Within LDA+SOC, RuS8Ta4 in P-3m1 (biaxial ε_∥ = +1.5%, (0001) plane) is found to have a DOS near E_F (about ±0.4 eV) of 0.487 states/eV per atom.
Within GLLB-SC, ZnS in P63mc (+0.8% biaxial strain in the (11-20) plane) is found to have a computed electronic band gap of 3.63 eV. Measurements on unstrained ZnS (phase not stated) find a band gap of 3.7 eV (298 K).
yttrium orthoaluminate (YAlO3) in R-3c was studied in LAK (remark: doubtful: it includes the strain energy of another functional's geometry), where its ΔH_f equals -3.64 eV atom⁻¹. In experiments on YAlO3 (perovskite, Pnma), the formation enthalpy is -1813.4 kJ/mol (298 K).
ScF3 in Fm-3m was studied in LDA, where its average volume per atom equals 8.7 A^3/atom. Measurements on ScF3 (Pm-3m) find a volume of 16.15 Å³/atom (300 K, diffraction).
α-gallium oxide (uniaxial strain ε = +1.2% along [11-20]) was studied in HSE06@PBE, where its computed electronic band gap equals 4.32 eV. When unstrained Ga2O3 (α, corundum, R-3c) is measured, the band gap is 5.1 eV.
O2Sc2Te in I4/mmm (uniaxial strain ε = +2% along [001]) was studied in GGA-PBE, where its energy relative to the unstrained structure equals 2.552 meV/atom and its applied uniaxial stress (σ > 0 for tension) equals 2.568 GPa.
Within MACE-MPA-0 (machine-learned potential), Mo5N6Ta in C2/m is found to have an average volume per atom of 10.2 A^3/atom.
Within GGA-PBE, C2SiW in P3m1 is found to have a ΔH_f of 0.28 eV atom⁻¹.
Within GGA-PBE, rutile tin dioxide is found to have an average volume per atom of 12.8 A^3/atom. In the lab, it shows a volume of 11.92 Å³/atom (diffraction).
BiCaFeO6Pb in F-43m was studied in GGA-PBE, where its average volume per atom equals 13.8 A^3/atom.
Within EAM (force field), CoCuTi2 in P4/mmm is found to have an average volume per atom of 14.4 A^3/atom.
Within PBE+D3(BJ), Se2Te2VW in P3m1 is found to have a density ρ of 8.294 g cm⁻³, a mean nearest-neighbour distance of 2.573 Å, a lattice parameter a of 3.396 Å, a c-axis length of 12.98 Å and a mean V-site bond distance (CN = 6) of 2.580 Å.
Within GGA-PBEsol, barium germanate (BaGeO3) in Amm2 (remark: without LO-TO splitting) is found to have a top zone-centre optical mode of 704 1/cm.
Mn5Pt2Re in P4/mmm (+3% (001) biaxial strain, out-of-plane dimension fixed) was studied in GGA-PBE, where its DOS near E_F (about ±0.2 eV) equals 0.857 states/eV per atom, its spin polarization near E_F equals -34.20 %, its largest atomic spin magnetic moment equals 3.448 μB and its average in-plane stress (tensile positive) equals 5.831 GPa.
Within GGA-PBEsol, As2Li5NTi in P4/mmm (remark: without LO-TO splitting) is found to have a top zone-centre optical mode of 660 1/cm.
PdRu3Si4 in Amm2 was studied in GGA-PBEsol, where its DOS near E_F (about ±0.2 eV) equals 0.472 states/eV per atom.